When CuInS2 (I-42d) is measured, the volume is 21.20 Å³/atom (diffraction). Within vdW-DF2, CuAu-type copper indium sulfide is found to have a volume of 24.3 Å³/atom.
Within PBEsol, TiSi3NbC5 in P3m1 is found to have a volume of 11.6 Å³/atom.
Li$_3$BiS$_4$ in I4/mmm was studied in PET-MAD-S 1.6 (machine-learned potential), where its lowest optical phonon at the zone centre (negative if imaginary) equals -45.66 cm⁻¹.
Within TASK, RaSnCl6 in R-3 is found to have a calculated band gap of 3.94 eV.
Within PET-OMat-S (machine-learned potential), Ta$_{10}$Si$_6$C in P-31m is found to have a volume of 15.3 Å³/atom.
CoIr$_2$Al$_4$ in C2/m was studied in optPBE-vdW, where its calculated band gap equals 0.00 eV.
Within AM05, Hf$_4$GaO$_8$ in F-43m is found to have a density of states within about 0.4 eV of the Fermi level of 0.231 states/eV per atom.
Pt5NiPd4 in P4/mmm (on the lattice of Pt5NiCu4) was studied in LDA, where its density of states within about 0.2 eV of the Fermi level equals 1.492 states/eV per atom and its largest spin moment on one atom equals 0.000 μB.
NbV$_2$Se$_4$Te$_2$ in P3m1 (ferromagnetic) was studied in rev-vdW-DF2, where its formation energy equals -0.57 eV/atom.
Within LDA, ordered Sc$_{0.25}$In$_{0.5}$Al$_{0.25}$N in P4/mmm (remark: doubtful: it includes the strain energy of another functional's geometry) is found to have a formation energy of -0.77 eV/atom.
Within HSE06, ordered Sn$_{0.4}$Ge$_{0.6}$S$_{0.2}$Se$_{0.8}$ in R3m (biaxially strained by +2.4% in the (10-10) plane) is found to have a volume of 25.2 Å³/atom.
Within HSE06+D3, zinc thiogallate in P-3m1 (at 8 GPa) is found to have a volume of 17.8 Å³/atom.
Hg$_2$CdSTe$_2$ in I-4m2 was studied in LDA, where its volume equals 30.0 Å³/atom.
ordered In$_{0.25}$Ga$_{0.75}$Sb$_{0.5}$As$_{0.5}$ in P3m1 (+1.2% axial strain in the [1-100] direction) was studied in SG4, where its volume equals 27.0 Å³/atom.
Within HSE06, hcp iron in P6$_3$/mmc (shear strain of +2.4% between the [11-20] and [1-100] directions) is found to have a density of states within about 0.2 eV of the Fermi level of 0.818 states/eV per atom, a mean Fermi velocity of 5.162 10⁵ m/s, an energy relative to the unstrained cell of 4.354 meV/atom and a shear stress of 5.769 GPa.
Within MACE-MPA-0 (machine-learned potential), NaCuMnSe$_2$ in Cm (biaxially strained by -0.8% in the (001) plane) is found to have an energy relative to the unstrained cell of 0.677 meV/atom and a mean in-plane stress, positive in tension of -0.639 GPa.
Within AM05, HfWO$_5$ in C2/m (+0.5% axial strain in the [001] direction) is found to have a hole mass (harmonic mean over directions) of 2.135 m_e, an energy relative to the unstrained cell of 0.143 meV/atom and a uniaxial stress, positive in tension of 0.720 GPa.
Within r2SCAN, La2YScO6 in P-6m2 is found to have a hole mass (harmonic mean over directions) of 1.592 m_e.
Within PET-MAD-S 1.6 (machine-learned potential), Ag$_2$CdSiSTe$_3$ in Cm is found to have a formation energy of -0.30 eV/atom.
La$_2$CoNiCu$_2$Si$_4$ in P4mm (biaxially strained by -1.5% in the (110) plane) was studied in PBEsol, where its volume equals 15.8 Å³/atom.
Within LDA, TiCo$_2$IrSi$_5$ in P3m1 (biaxially strained by -0.5% in the (0001) plane) is found to have a density of states within about 0.2 eV of the Fermi level of 0.560 states/eV per atom.
MoPt3Si2 in P4/mmm was studied in r2SCAN-L, where its density of states within about 0.2 eV of the Fermi level equals 0.664 states/eV per atom.
In the lab, unstrained SiTe2 (CdI2 type, P-3m1) shows a density of 4.39 g/cm³ (pycnometry). Within r2SCAN+D3(BJ), 1T-silicon ditelluride in P-3m1 (+1.2% axial strain in the [1-100] direction) is found to have a lattice constant a of 3.807 Å, a lattice constant c of 6.722 Å, a density of 5.630 g/cm³, a mean distance to the nearest neighbour of 2.708 Å, a shortest distance from Si to its first shell of neighbours of 2.708 Å and a longest distance from Si to its first shell of neighbours of 2.721 Å.
Within PBEsol, ordered Sb$_2$S$_{0.5}$Se$_{2.5}$ in C2/m ((001)-plane biaxial strain: -3.6%, cell clamped out of plane) is found to have a density of states within about 0.2 eV of the Fermi level of 0.201 states/eV per atom, an energy relative to the unstrained cell of 23.38 meV/atom and a mean in-plane stress, positive in tension of -4.008 GPa.
When AgInSe2 (I-42d) is measured, the formation enthalpy is -241.8 kJ/mol, or -0.6265 eV/atom. Within PBEsol+D3(BJ), silver indium diselenide in R-3m (remark: doubtful: it includes the strain energy of another functional's geometry) is found to have a formation energy of -0.31 eV/atom.
ScTl$_3$C$_3$ in P6$_3$/mmc was studied in PET-OMat-S (machine-learned potential), where its volume equals 17.4 Å³/atom.
Within PBEsol, Ruddlesden-Popper barium orthostannate is found to have an elastic constant C33 of 204.6 GPa, an elastic constant C44 of 42.92 GPa, a Poisson's ratio (Hill average) of 0.287, a longitudinal speed of sound in a polycrystal of 5.226 km/s, a transverse speed of sound in a polycrystal of 2.858 km/s and an elastic Debye temperature of 374.9 K.
Au$_7$Ge in Fm-3m was studied in PET-OMAD-S (machine-learned potential), where its lowest optical phonon at the zone centre (negative if imaginary) equals -28.51 cm⁻¹.
C$_{16}$H$_4$Cl$_4$N$_4$ in P-1 (biaxially strained by +0.5% in the (010) plane) was studied in rVV10, where its calculated smallest direct gap equals 1.563 eV.
Within SevenNet-l3i5 (machine-learned potential), Ti2Co3Mg2 in R3m is found to have a lowest optical phonon at the zone centre (negative if imaginary) of 45.17 cm⁻¹.
Cu3Al2InSe6 in C2 was studied in rVV10, where its volume equals 22.7 Å³/atom.
Within DD-r2SCANH, alpha-tetrathiafulvalene (C6H4S4) in P21/c (at 2 GPa) is found to have a calculated smallest direct gap of 2.613 eV.